Computed values

## Li4SnSiS6 in Cm
CAM-B3LYP results
calculated direct band gap: 5.415 eV

## Ge2SnTiO6 in Fm-3m
GGA-PBEsol results
calculated direct band gap: 1.849 eV

## Ag2MgSiSeTe3 in Cm
revPBE0 results
calculated direct band gap: 2.103 eV

## PbSiP2 in I-42d
GGA-PBEsol results
remark: doubtful: the gap is so narrow that the bands may be crossed or inverted
calculated direct band gap: 0.277 eV

## PbCd2SeTe2 in P3m1
HSE06 hybrid DFT results
calculated direct band gap: 1.095 eV
directionally averaged hole effective mass (harmonic mean): 0.361 m_0

## C14H8Se2 in P21/c, P = 1.5 GPa
DD-r²SCANH results
calculated direct band gap: 4.071 eV

## YOF (yttrium oxide fluoride) in R-3m, in the BiOF lattice
r²SCAN+D3(BJ) results
calculated direct band gap: 5.226 eV

## In4GaP3As2 in Imm2
r²SCAN50 results
calculated direct band gap: 3.074 eV
50th-percentile optical transition energy: 6.888 eV

## Ba3Sr2Nb4O15 in P3m1
DFT-LDA results
calculated direct band gap: 2.783 eV

## Na2MgSiS4 in I-42m, in the Na2MgGeS4 lattice
GGA-PBEsol results
calculated direct band gap: 3.308 eV

## HfSe2 (hafnium(IV) selenide) in R-3m
HSE06+D3(BJ) results
calculated direct band gap: 2.194 eV
measured: HfSe2 (1T, P-3m1): smallest direct gap 2.02 eV (reflectivity)

## MgHg5S6 in R32
HSE06 hybrid DFT results
calculated direct band gap: 1.030 eV

## Al2Se5 in C2/m
M05-2X results
calculated direct band gap: 4.497 eV

## Ga5PAs3Sb in Imm2
r²SCAN+rVV10 results
calculated direct band gap: 0.775 eV

## YF3 (yttrium(III) fluoride) in Pmmn
GGA-PBEsol results
calculated direct band gap: 6.917 eV

## Ag2InF5 in Cmcm, (010) biaxial strain, ε = +0.5%
GW (G0W0 from HSE06) results
calculated direct band gap: 4.724 eV